{"compound": "LaAgO₂", "space_group": "R3̄m", "system": "ε_[0001] = -2%, uniaxial", "method": "GGA-PBEsol", "remark": "without LO-TO splitting", "highest zone-center phonon [cm-1]": 597}
{"compound": "ordered ZnSe₀.₈Te₀.₂", "space_group": "Imm2", "method": "PET-OMAD-S (machine-learned potential)", "remark": "without LO-TO splitting", "highest zone-center phonon [cm-1]": 225}
{"compound": "ordered Hg₀.₅Zn₀.₅S", "space_group": "P6₃mc", "method": "Stillinger-Weber (force field)", "remark": "without LO-TO splitting", "highest zone-center phonon [cm-1]": 450}
{"compound": "SrHfO₃", "space_group": "P4/mbm", "system": "under biaxial strain of -4.5% in the (110) plane", "method": "PET-OMAD-S (machine-learned potential)", "remark": "without LO-TO splitting", "highest zone-center phonon [cm-1]": 864}
{"compound": "Mg₃Ag₂S₄", "space_group": "P4̄3m", "method": "PET-OMat-S (machine-learned potential)", "remark": "without LO-TO splitting", "highest zone-center phonon [cm-1]": 313}
{"compound": "Mg4SnN4", "space_group": "P-43m", "method": "PET-MAD-S 1.6 (machine-learned potential)", "remark": "without LO-TO splitting", "highest zone-center phonon [cm-1]": 627}
{"compound": "MgCdIn4O8", "space_group": "F-43m", "method": "SevenNet-l3i5 (machine-learned potential)", "remark": "without LO-TO splitting", "highest zone-center phonon [cm-1]": 586}
{"compound": "C", "system": "sheet, +1.6% biaxial strain in its plane", "method": "GGA-PBEsol", "remark": "without LO-TO splitting", "highest zone-center phonon [cm-1]": 1490}
{"compound": "CdI2-type MgBr₂", "system": "(0001) plane strained biaxially by +1%, remaining dimensions unchanged", "method": "DFT-LDA", "remark": "doubtful; without LO-TO splitting", "highest zone-center phonon [cm-1]": 310}
{"compound": "PbZrO₃", "space_group": "P4mm", "system": "lattice parameters set to PbTiO₃ values", "method": "GGA-PBEsol", "remark": "without LO-TO splitting", "highest zone-center phonon [cm-1]": 728}
{"compound": "TaVCSi", "space_group": "R3m", "method": "PET-OMat-S (machine-learned potential)", "remark": "without LO-TO splitting", "highest zone-center phonon [cm-1]": 670}
{"compound": "ScBN₂", "space_group": "R3m", "method": "GGA-PBE", "remark": "without LO-TO splitting", "highest zone-center phonon [cm-1]": 976}
{"compound": "rutile GeO₂", "system": "+1.6% strain along the [100] axis, no transverse cell relaxation", "method": "GGA-PBEsol", "remark": "without LO-TO splitting", "highest zone-center phonon [cm-1]": 806, "observed": "unstrained GeO2 (rutile, P42/mnm): highest zone-centre phonon 870 cm⁻¹ (single crystal, B2g, Raman)"}
{"compound": "ordered Mg₀.₂Cd₀.₈S", "space_group": "I4̄m2", "method": "PET-OMat-S (machine-learned potential)", "remark": "without LO-TO splitting", "highest zone-center phonon [cm-1]": 345}
{"compound": "Ni₄TiGeO₈", "space_group": "F4̄3m", "method": "rigid-ion Morse (force field)", "remark": "not the ground state; without LO-TO splitting", "highest zone-center phonon [cm-1]": 865}
{"compound": "trigonal Te", "space_group": "P3₁21", "system": "under biaxial strain of +1% in the (0001) plane", "method": "PET-MAD-S 1.6 (machine-learned potential)", "remark": "without LO-TO splitting", "highest zone-center phonon [cm-1]": 139, "observed": "unstrained Te (P3221): highest zone-centre phonon 142 cm⁻¹ (Raman)"}
{"compound": "wurtzite InSb", "space_group": "P63mc", "system": "-1% biaxial strain in the (10-10) plane", "method": "GGA-PBE", "remark": "without LO-TO splitting", "highest zone-center phonon [cm-1]": 170, "observed": "unstrained InSb (F-43m): highest zone-centre phonon 179.5 cm⁻¹ (300 K, THz-TDS and far-FTIR reflectivity)"}
{"compound": "InS", "space_group": "R3m", "system": "lattice parameters set to InSe values", "method": "PET-OMat-S+D3(BJ) (machine-learned potential)", "remark": "without LO-TO splitting", "highest zone-center phonon [cm-1]": 259, "observed": "unstrained InS (Pnnm): highest zone-centre phonon 317.6 cm⁻¹ (single crystal, 300 K, Raman scattering)"}
{"compound": "W₂Mo", "space_group": "P3̄m1", "system": "(0001) plane strained biaxially by +3%, remaining dimensions unchanged", "method": "EAM (force field)", "remark": "without LO-TO splitting", "highest zone-center phonon [cm-1]": 216}
{"compound": "ScLi2", "space_group": "I4/mmm", "method": "PW91", "remark": "without LO-TO splitting", "highest zone-center phonon [cm-1]": 385}
{"compound": "SnO₂", "space_group": "C222₁", "method": "r²SCAN", "remark": "without LO-TO splitting", "highest zone-center phonon [cm-1]": 948, "observed": "SnO2 (rutile (cassiterite), P42/mnm): highest zone-centre phonon 773 cm⁻¹ (Raman)"}
{"compound": "ordered TiSi₀.₅Ge₀.₅", "space_group": "C2/m", "system": "under biaxial strain of +2.4% in the (001) plane", "method": "r²SCAN", "remark": "without LO-TO splitting", "highest zone-center phonon [cm-1]": 370}
{"compound": "L12 TaIr₃", "method": "r²SCAN", "remark": "without LO-TO splitting", "highest zone-center phonon [cm-1]": 179}
{"compound": "Pd₂LiBi", "space_group": "Fm3̄m", "method": "GGA-PBE", "remark": "without LO-TO splitting", "highest zone-center phonon [cm-1]": 294}
{"compound": "Al₂NP", "space_group": "P3m1", "system": "ε_[11̄00] = +2.4%, uniaxial", "method": "GGA-PBEsol", "remark": "doubtful: the k-mesh, or the interpolation on it, may be too coarse; without LO-TO splitting", "highest zone-center phonon [cm-1]": 643}
{"compound": "WMoAgAl₅", "space_group": "P4/mmm", "method": "PET-MAD-S 1.6 (machine-learned potential)", "remark": "without LO-TO splitting", "highest zone-center phonon [cm-1]": 362}
{"compound": "zinc-blende GaN", "space_group": "F-43m", "system": "+0.8% uniaxial strain along [001]", "method": "revPBE+D3", "remark": "without LO-TO splitting", "highest zone-center phonon [cm-1]": 576, "observed": "unstrained GaN (F-43m): highest zone-centre phonon 552 cm⁻¹"}
{"compound": "Ti₃V₃C₄", "space_group": "P3m1", "method": "MACE-MPA-0 (machine-learned potential)", "remark": "without LO-TO splitting", "highest zone-center phonon [cm-1]": 642}
{"compound": "HfNbC₂", "space_group": "P4/mmm", "method": "GGA-PBEsol", "remark": "without LO-TO splitting", "highest zone-center phonon [cm-1]": 629}
{"compound": "α-quartz SiO₂", "method": "GGA-PBE", "remark": "without LO-TO splitting", "highest zone-center phonon [cm-1]": 1128, "observed": "highest zone-centre phonon 1157 cm⁻¹ (1.5 K, infrared reflectivity fit)"}
{"compound": "TiV2NbO8", "space_group": "Cmmm", "method": "PET-OMat-S (machine-learned potential)", "remark": "without LO-TO splitting", "highest zone-center phonon [cm-1]": 714}
{"compound": "LiGaMo₂O₈", "space_group": "P1̄", "method": "GGA-PBEsol", "remark": "without LO-TO splitting", "highest zone-center phonon [cm-1]": 975}